GaAlNP in Pmc2<sub>1</sub>, substitutional O on the N site (O<sub>N</sub>), 1 in every 8 substituted; DFT-HSE06 (remark: doubtful: it includes the strain energy of another functional's geometry); ΔE<sub>sub</sub>: -1.68 eV
PtPdCu<sub>6</sub> in P4/mmm; DFT (LDA); electronic density of states near the Fermi level (within about 0.4 eV): 0.406 states/eV per atom
Hf<sub>4</sub>ZrC<sub>2</sub>N<sub>3</sub> in C2/m, (100) facet, t<sub>film</sub> = 14.0 Å; DFT-HSE06 (remark: doubtful: it includes the strain energy of another functional's geometry); E<sub>surf</sub>: 2.92 J/m2
SrMg<sub>2</sub>InGe in I4mm, (100) facet, t<sub>film</sub> = 4.5 Å; HSEsol; theoretical bandgap: 0.00 eV
CdMg4O5 in I-4; DFT-r2SCAN; strong-absorption onset (α = 10 μm⁻¹): 3.879 eV; spectral reflectance at 589 nm: 8.739 %; index of refraction at 589 nm: 1.839; 589 nm extinction coefficient: 0.000; index of refraction at 193 nm: 1.777; 193 nm extinction coefficient: 0.197
MgCdSSe in Pm, (010) surface, 14.6 Å film; DFT-HSE06; average nearest-neighbor distance ⟨d<sub>NN</sub>⟩: 2.480 Å; separation of the film's two opposite outermost atomic planes: 12.90 Å; separation of the closest pair of atoms: 2.369 Å
popovite (Cu<sub>5</sub>As<sub>2</sub>O<sub>10</sub>); DFT (LDA); maximum spin magnetic moment on a single atom: 0.000 μB
rock-salt ZnO in Fm-3m; vdW-DF-C09; ν<sub>H</sub>: 0.335; aggregate compressional wave velocity V<sub>P</sub>: 5.899 km/s; aggregate shear-wave velocity V<sub>S</sub>: 2.942 km/s; θ<sub>D</sub> from elastic constants: 462.4 K; vs experiment: ZnO (P63mc): transverse speed of sound 2868 m/s, or 2.868 km/s (ceramic, conventionally sintered, extrapolated to zero porosity, ultrasonic velocity), Debye temperature 415 K; ZnO (wurtzite, P63mc): Poisson's ratio 0.353 (single crystal, 298 K, Hill average from single-crystal constants, ultrasonic pulse); ZnO (zincite, P63mc): longitudinal speed of sound 6.4 km/s
Ca<sub>2</sub>Au<sub>3</sub>Zn<sub>6</sub> in P-62m, (10-10) facet, t<sub>film</sub> = 19.8 Å; DFT-PBEsol (remark: doubtful); electronic density of states near the Fermi level (within about 0.2 eV): 0.389 states/eV per atom
Ti<sub>2</sub>Pt in I4/mmm; DFT-r2SCAN; E<sub>form</sub>: -0.77 eV per atom
α-ZrSi; DFT-PBEsol; mean atomic volume: 17.3 Å³ per atom; vs experiment: volume 17.41 Å³/atom (diffraction)
HfTi4C5 in I4/m, (001) surface, 8.7 Å film; DFT-PBEsol (remark: doubtful); vacuum work function: 4.33 eV
FeBi<sub>2</sub>SnO<sub>6</sub> in P2<sub>1</sub>/c, (010) facet, t<sub>film</sub> = 6.0 Å; PBEsol+U; IP: 4.67 eV
BeZnS<sub>2</sub> in Pmc2<sub>1</sub>; DFT (LDA); theoretical E<sub>g</sub>^dir: 3.024 eV
Ba<sub>2</sub>SiSeS<sub>4</sub> in Cm; DFT-r2SCAN; theoretical bandgap: 1.52 eV
CoPt<sub>2</sub>Ni<sub>2</sub>Si<sub>4</sub> in P3m1; PET-OMat-S (machine-learned potential); elastic constant C<sub>44</sub>: 1.56 GPa; ν<sub>H</sub>: 0.452